{"formula": "Cu3Au-type VPt3", "case": "uniaxial strain ε = +1% along [111]", "xc": "LAK", "remark": "doubtful", "average Fermi velocity [10⁵ m/s]": 3.131}
{"formula": "monoclinic wolframite-type CuWO4", "measured": "CuWO4 (P-1): highest zone-centre phonon 906 cm⁻¹ (single crystal, Raman scattering)", "xc": "r²SCAN", "remark": "not the ground state; without LO-TO splitting", "highest Γ-point phonon frequency [cm-1]": 911}
{"formula": "thallium fluoride TlF", "sg": "P4/nmm", "measured": "volume 21.91 Å³/atom (diffraction)", "xc": "vdW-DF-cx", "V/N [Å³ per atom]": 21.5}
{"formula": "S3 Se2 Te1 Zn6", "sg": "P3m1", "case": "biaxially strained by -0.75% in the (0001) plane", "xc": "Stillinger-Weber (force field)", "E_strain [meV/atom]": 1.404, "average in-plane normal stress (+ tensile, − compressive) [GPa]": -1.335}